Calculated properties

Q: What does revPBE give for monoclinic ordered Ge0.25Si0.75 (001) (P2/m, No. 10) (6.7 Å film, hydrogen-capped)?
A: The electron affinity χ is 3.5 eV.

Task: estimate the PBEsol result for an isolated sheet of HfTi2ZrSe7Te (remark: doubtful).
Answer: mean density of states in a window of roughly ±0.4 eV centred on EF 0.253 states/eV per atom

Q: What does PBE+D3(BJ) give for an isolated sheet of 1T-titanium diselenide (P-3m1, No. 164) (1 layer)?
A: The cleavage energy Ecl is 0.6 J/m2.

Task: estimate the r2SCAN result for FeB-type thorium monosilicide.
Answer: lattice parameter a 7.972 Å, unit cell dimension b 4.136 Å and c lattice constant 5.919 Å
Experiment gives ThSi (Pnma) a = 7.88, b = 4.15, c = 5.89 Å (diffraction, on the paper's own axes).

Task: estimate the PBE result for the Cl_{O} defect (1-fold site) in orthorhombic cobalt(II) sulfate (Cmcm, No. 63) (1 in 24).
Answer: lattice parameter a 5.510 Å, unit cell dimension b 8.054 Å, c lattice constant 6.837 Å, average distance from the dopant atom to the nearest neighboring atom 2.343 Å and per-atom volume change ΔV/V0 8.428 %

Q: What does PBEsol give for the V_{Cu}^{×} defect in monoclinic intermetallic Ti2W2Cu (Cm, No. 8) (25-atom cell, from the pure elements)?
A: The formation enthalpy is 1.8 eV.

Task: estimate the PBEsol result for monoclinic Mg4SeSTe2 (Pm, No. 6).
Answer: ⟨ε∞⟩ 5.207 and direction-averaged n(0) 2.282

Q: What does r2SCAN give for the Sb_{Sn} defect (site 1 of 2) in monoclinic SnGeSiN4 (Pm, No. 6) (1 in 4)?
A: The ΔE_sub is 1.9 eV.

Task: estimate the PBEsol result for the V_{Cd}^{×} defect in rhombohedral CdZnSSe (R3m, No. 160) (28-atom cell, from the pure elements).
Answer: formation enthalpy 3.6 eV

Task: estimate the PBEsol result for the (11-20) surface of MgZnTe2 (R3m) (11.0 Å film).
Answer: VBM depth below vacuum 5.5 eV

Task: estimate the vdW-DF2 result for the (11-20) surface of CuCrSe2 (R3m) (7.4 Å film).
Answer: net spin moment 0.7 μ_B/atom

Task: estimate the PBEsol result for the Al_{Ga}^{×} defect (site 1 of 3) in trigonal AlGa3N2P2 (P3m1, No. 156) (under +2.4% of biaxial strain in the (0001) plane, 32-atom cell).
Answer: average outward movement of the atoms coordinating the defect site -0.052 Å and largest displacement of a host atom 0.058 Å